DFT results

Ca2Mg3Zn4 (C2/m) by r2SCAN meta-GGA => interband ε2 at 0.5 eV 123, interband ε2 at 0.75 eV 73, interband ε2 at 1 eV 42, interband ε2 at 1.25 eV 26, interband ε2 at 1.5 eV 20, interband ε2 at 2 eV 11
La5CoSn (P4/mmm) by r2SCAN meta-GGA => log-log slope of magnetic moment versus volume 2.20, bulk modulus 40.4 GPa
C8H4N2O2 (P21/c) by r2SCAN+rVV10 => atomic volume 9.7 Å³/atom [measured: volume 10.21 Å³/atom (173 K, diffraction)]
Ni2PdSb (Pmmn) by r2SCAN meta-GGA => bandwidth of hyperbolic dispersion 0.00 eV, average interband ε₂ between 800 and 2500 nm 21
Cs2MnW3O12 (R-3m) by r2SCAN+U => valence-band hole effective mass within the ab plane 2.8 mₑ, effective hole mass along the crystallographic c axis 4.8 mₑ
NaSrCeBr6 (P-31c) by r2SCAN+U => theoretical lowest direct bandgap 2.14 eV
MgRhAu2 (I4/mmm) by r2SCAN meta-GGA => mean Bader basin volume V_Bader of Mg 5.4 Å3, mean Bader basin volume V_Bader of Rh 18.0 Å3, mean Bader basin volume V_Bader of Au 20.9 Å3
Y4Rh3Zn (Pmmm) by r2SCAN meta-GGA => main component Vzz of the EFG tensor at Zn -2.57 ×10²¹ V/m², EFG asymmetry (Zn) 0.09, modulus of the zinc nuclear quadrupole coupling e²Qq/h 7.57 MHz, highest Zn NQR frequency 2.27 MHz
MgPd4Sn5 (C2/m) by r2SCAN meta-GGA => avg. Bader charge (Mg) 1.60 e, avg. Bader charge (Pd) -0.84 e, avg. Bader charge (Sn) 0.35 e
K2NpS4 (I4/mmm) by HSE06 hybrid DFT => theoretical lowest direct bandgap 1.04 eV
RhPd2Pt8 (C2/m) by r2SCAN meta-GGA => Rh 4d orbital occupancy per atom 8.1, Rh 4d-band center vs. EF (occupied states) -2.80 eV, Pd 4d orbital occupancy per atom 9.2, Pd 4d-band center vs. EF (occupied states) -2.85 eV, Pt 5d orbital occupancy per atom 8.9, Pt 5d-band center vs. EF (occupied states) -3.40 eV
C18H34N4O10U (P-1) by r2SCAN+rVV10 => U 5f orbital occupancy per atom 2.6, normalized first moment of the occupied U 5f projected density of states about the VBM -2.04 eV, C 2p orbital occupancy per atom 3.0, normalized first moment of the occupied C 2p projected density of states about the VBM -3.99 eV, O 2p orbital occupancy per atom 4.4, normalized first moment of the occupied O 2p projected density of states about the VBM -3.29 eV
WMnB (Pmma) by r2SCAN meta-GGA => formation enthalpy -0.31 eV/atom
LiIrGe (P4/nmm) by r2SCAN meta-GGA => colour parameter L* 76, a* value -4, CIELAB b* -4, chroma C* 5
Y2Si3 (Cmcm) by r2SCAN meta-GGA => plasma energy 3.39 eV, Fermi velocity vF (rms) 4.95 ×10⁵ m/s, ρλ 23.0 ×10⁻¹⁶ Ω m², smallest intraband plasma frequency 2.67 eV, maximum Drude plasma frequency 4.42 eV, electrical resistivity times electron mean free path (ρ·λ) for transport along the best axis 13.9 ×10⁻¹⁶ Ω m²
NaAgUS3 (P21/m) by r2SCAN meta-GGA => main component Vzz of the EFG tensor at Na 0.39 ×10²¹ V/m², EFG asymmetry (Na) 0.13, modulus of the sodium nuclear quadrupole coupling e²Qq/h 0.974 MHz, highest Na NQR frequency 0.489 MHz, main component Vzz of the EFG tensor at Ag -5.94 ×10²¹ V/m², EFG asymmetry (Ag) 0.25
VAgAl (P4/nmm) by r2SCAN meta-GGA => unscreened intraband plasma energy 4.60 eV, minimum unscreened plasma energy over polarizations 1.64 eV, lowest plasmon excitation energy 16.31 eV, solar absorptance of an opaque sample 43 %, VLT (10 nm film) 21 %, bandwidth of hyperbolic dispersion 0.47 eV
Rb4KCe3Se8 (R-3m) by r2SCAN+rVV10 => saturation magnetisation μ_0M_s 0.022 T, spin polarization ratio at the Fermi level 100 %
C22H14Br2N2 (Pnc2) by r2SCAN+rVV10 => effective hole mass parallel to a 2.7 mₑ, effective mass of holes in the b direction 5.6 mₑ, effective hole mass along the crystallographic c axis 8.4 mₑ
AgCuVO4 (Pnma) by r2SCAN+U => magnetic moment 0.00 μB per atom
Nd2HfS5 (Pnma) by r2SCAN meta-GGA => energy spacing of the two uppermost valence bands 0.22 eV
Ba4As (Cm) by r2SCAN+rVV10 => avg. Bader charge (Ba) 0.52 e, avg. Bader charge (As) -1.96 e
Zr8Pd3Cu (P4/mmm) by r2SCAN meta-GGA => electronic density of states at the Fermi level N(EF) 0.62 per eV per atom
KTl2Sc3F12 (R-3m) by r2SCAN meta-GGA => electron DOS mass mde 17 mₑ, effective DOS Nc (T = 300 K) 1.7e+21 per cm³, ΔE to next CB 0.00 eV, valence-band hole effective mass 2.6 mₑ, mdh* 3.5 mₑ, effective density of states in the valence band at 300 K 1.6e+20 per cm³
BaCd(SeO4)2 (R-3) by r2SCAN meta-GGA => conduction-band effective mass 0.49 mₑ
LaInSnBi (Pmmm) by r2SCAN+rVV10 => 44 component of the elastic stiffness tensor in Voigt notation 31.2 GPa, 55 component of the elastic stiffness tensor in Voigt notation 35.5 GPa, 66 component of the elastic stiffness tensor in Voigt notation 37.0 GPa
Li6V5O12 (P1) by HSE06 hybrid DFT => theoretical band gap 1.27 eV
niobium digermanide (NbGe2) (I4/mmm) by r2SCAN meta-GGA => unscreened intraband plasma energy 5.43 eV, minimum unscreened plasma energy over polarizations 4.58 eV, lowest plasmon excitation energy 19.22 eV, solar absorptance of an opaque sample 42 %, VLT (10 nm film) 17 %, bandwidth of hyperbolic dispersion 0.00 eV
Tl3Ca2OsO6 (C2/m) by r2SCAN meta-GGA => E_above_hull 68 meV atom⁻¹, cohesive energy Ec 4.63 eV/atom, mass per unit volume 8.68 g/cc, energy of formation including the spin-orbit interaction -1.636 eV/atom
Sc2TiCo3 (Cmmm) by r2SCAN meta-GGA => 44 component of the elastic stiffness tensor in Voigt notation 71.5 GPa, 55 component of the elastic stiffness tensor in Voigt notation 71.7 GPa, 66 component of the elastic stiffness tensor in Voigt notation 79.7 GPa
SrAg4Zn2 (I4/mmm) by r2SCAN meta-GGA => ratio of absorption cross-section to particle volume for a small sphere suspended in water at wavelengths of 400 to 700 nm 23 μm²/μm³, ratio of absorption cross-section to particle volume for a small sphere suspended in water at wavelengths of 700 to 1350 nm 3.5 μm²/μm³
LaPdCu4 (F-43m) by r2SCAN meta-GGA => electronic density of states at the Fermi level N(EF) 0.64 per eV per atom